Calculated properties

Task: estimate the r²SCAN result for MgCdZn2Se4 (space group I-4).
Answer: net magnetic moment μ 0.00 μB per atom

Task: estimate the r2SCAN+U result for MnP2O7 (space group P63/m).
Answer: heat of formation -2.24 eV/atom

Task: estimate the r²SCAN result for rhombohedral Ta7Fe6 (space group R-3m).
Answer: mass density 13.80 g/cm³, energy relative to competing phases -6 meV/atom, cohesive energy Ec 6.53 eV/atom and N(EF) 0.72 per eV per atom

Task: estimate the HSE result for orthorhombic Cs2SO4 (space group Pnma).
Answer: calculated smallest direct gap 7.04 eV

Task: estimate the HSE result for CoTeO4 (space group P21/c).
Answer: net magnetic moment μ 0.00 μB per atom

Q: What does r2SCAN+rVV10 give for L10 MnPd (space group P4/mmm)?
A: The largest local moment is 4.10 Bohr magnetons, the magnetisation μ0M is 0.00 T, the magnitude of the spin polarisation of the Fermi-level density of states is 0.00 % and the energy by which FM order is favored over the best competing order is -169 meV per magnetic atom.
In experiments on MnPd (CuAuI type, P4/mmm), the ordered moment is 4.4 μB (for Mn, 298 K, neutron diffraction).

Q: What does r²SCAN give for GeV4Se4S4 (space group F-43m)?
A: The modulus of elasticity in shear is 38 GPa and the Young's modulus is 92 GPa.

Q: What does r2SCAN+rVV10 give for orthorhombic AgMg2InSe4 (space group Pmn2_1)?
A: The net magnetic moment μ is 0.00 μB per atom.

Task: estimate the rev-vdW-DF2 result for orthorhombic HfTe5 (space group Cmcm).
Answer: heat of formation -0.42 eV/atom

Task: estimate the r²SCAN result for tetragonal CaYAlO4 (space group I4mm).
Answer: modulus of elasticity in shear 116 GPa and Young's modulus 287 GPa

Q: What does a photovoltaic cell's simulation (drift-diffusion, with HSE06's gap and AMSET on r2SCAN's bands) give for LaGaTe2 (space group R-3m) (light: 405, lifetime: 1, gap: HSE06, bands: semilocal)?
A: The optical-to-electrical conversion efficiency under 405 nm laser irradiation is 6.12 %, the PV cell open circuit voltage under laser light (λ = 405 nm) is 0.30 V, the Jsc/Pin (405 nm laser) is 327 mA/W and the FF under 405 nm laser irradiation is 63 %.

Q: What does r²SCAN give for orthorhombic CaSeO4 (space group Pnma)?
A: The incompressibility is 40 GPa.

Task: estimate the r²SCAN result for hexagonal Gd3Ni7B2 (space group P6_3/mmc).
Answer: mass density 9.44 g/cm³, energy relative to competing phases -14 meV/atom, cohesive energy Ec 5.19 eV/atom and N(EF) 0.42 per eV per atom

Q: What does r²SCAN give for Ti3TaIn2N2 (space group P3m1)?
A: The net magnetic moment μ is 0.00 μB per atom.

Q: What does r2SCAN+rVV10 give for monoclinic NbSbTe (space group C2/m)?
A: The calculated E_gap is 0.00 eV.

Task: estimate the HSE06+D3 result for wurtzite CdTe.
Answer: heat of formation -0.47 eV/atom
Measurements on CdTe (β, F-43m) find a formation enthalpy of -100 kJ/mol.

Task: estimate the r²SCAN result for tetragonal CdAl4P4Se (space group I-4).
Answer: modulus of elasticity in shear 40 GPa and Young's modulus 103 GPa

Q: What does diffusion Monte Carlo on cohesion (with LDA's fixed nodes, against r2SCAN) give for rhombohedral Ba2Zr7O16 (space group R-3)?
A: The diffusion Monte Carlo correction to the cohesive energy is 0.09 eV/atom.

Task: estimate the r²SCAN result for orthorhombic Na2Mo2O7 (space group Cmce).
Answer: incompressibility 51 GPa

Task: estimate the r2SCANh result for FeAsS (space group P21/c).
Answer: calculated E_gap 1.38 eV
In the lab, it shows a band gap of 0.78 eV.

Q: What does r²SCAN give for Fe6Ga (space group R-3m)?
A: The modulus of elasticity in shear is 71 GPa and the Young's modulus is 188 GPa.

Q: What does r2SCAN+DMFT at 600 K, paramagnetic give for CsSmMnSe3 (space group Cmcm) (remark: 4f moments left out; 4f levels left out)?
A: The largest instantaneous local magnetic moment along one axis from DMFT is 4.76 Bohr magnetons, the maximum persistent local magnetic moment along one axis in the paramagnetic state (DMFT) is 4.73 Bohr magnetons and the DMFT band gap in the paramagnetic phase is 2.63 eV.

Q: What does r2SCAN+U give for huntite-type LaFe3(BO3)4?
A: The heat of formation is -2.50 eV/atom.

Q: What does r2SCAN+U give for the (11-1) surface plane of monoclinic Ba2CuMn2F14 (space group C2/c)?
A: The specific surface energy is 0.29 J m-2.

Task: estimate the diffusion Monte Carlo on cohesion (with LDA's fixed nodes, against r2SCAN) result for chalcopyrite BeSiAs2.
Answer: diffusion Monte Carlo correction to the cohesive energy -0.08 eV/atom

Q: What does r²SCAN give for the (013) surface of MoCoP (space group Pnma)?
A: The WF is 4.33 eV.

Task: estimate the HSE result for tetragonal NaZn2GaSe4 (space group I-4).
Answer: calculated E_gap 2.15 eV

Task: estimate the spin-polarised G0W0@HSE06 result for HfV2O6 (space group C2/m).
Answer: separation between the conduction band edge and the lowest unoccupied d level in G₀W₀ starting from HSE06 0.00 eV

Task: estimate the r²SCAN result for triclinic Bi2O2(SO3) (space group P1).
Answer: incompressibility 49 GPa

Task: estimate the r²SCAN result for AlB2-type ScB2.
Answer: heat of formation -0.91 eV/atom
Experimentally, it has a formation enthalpy of -307 kJ/mol (298 K, solute-solvent drop calorimetry).

Q: What does HSE give for MnNbOF5·4H2O (space group P21)?
A: The calculated smallest direct gap is 3.41 eV.

Q: What does GGA-PBEsol give for trigonal HfMnSb2 (space group P-3m1)?
A: The cell volume per atom is 21.4 Å³ per atom.